Computed values

crystal  space group  case  functional  remark  volume [Å^3/atom]  experiment
orthorhombic YCrO3  -  (001) plane strained biaxially by +1.5%  DFT (PBEsol)  not the ground state  10.9  -
MgGaP2C2  Pmm2  -  DFT (PBEsol)  -  17.0  -
ScTa2V  Pmm2  -  DFT (PBE)  -  18.2  -
CaMnNiP2  I-4m2  -  SevenNet-0 (machine-learned potential)  doubtful: it relaxed to a cell whose proportions differ from the given one's by over 8%  14.3  -
ordered Sc0.5Al0.5N  R-3m  -  DFT (PBEsol)  -  9.7  -
Co3NiSi8  I4/mmm  -  DFT (PBE)  -  12.9  -
CoNiCuAl3  Amm2  -  AM05  -  11.9  -
PdSe  P63/mmc  -  PET-OMAD-S (machine-learned potential)  -  17.8  PdSe (P42/mbc): volume = 19.50 Å³/atom (153 K, diffraction)
NiZnSn2  P-3m1  -  DFT-LDA  -  18.1  -
C49 TiSi2  -  (010) plane strained biaxially by +1.5%  PET-MAD-S 1.6 (machine-learned potential)  -  14.4  unstrained TiSi2 (Fddd): volume = 14.14 Å³/atom (diffraction)
RhCu2  I4/mmm  -  DFT (PBEsol)  -  12.2  -
Fe2CoNi  P4/mmm  -  PET-OMat-S (machine-learned potential)  doubtful: it relaxed to a cell whose proportions differ from the given one's by over 8%  11.4  -
CaSrNF  R3m  (0001) plane strained biaxially by +0.5%  DFT (PBEsol)  -  16.9  -
Ba3TiO5  I4/mcm  P = 16 GPa  rigid-ion Morse (force field)  -  15.0  -
Hg5Al3  C2  -  DFT-LDA  -  20.8  -
IrAsF  P3m1  P = 2 GPa  vdW-DF-cx  -  15.5  -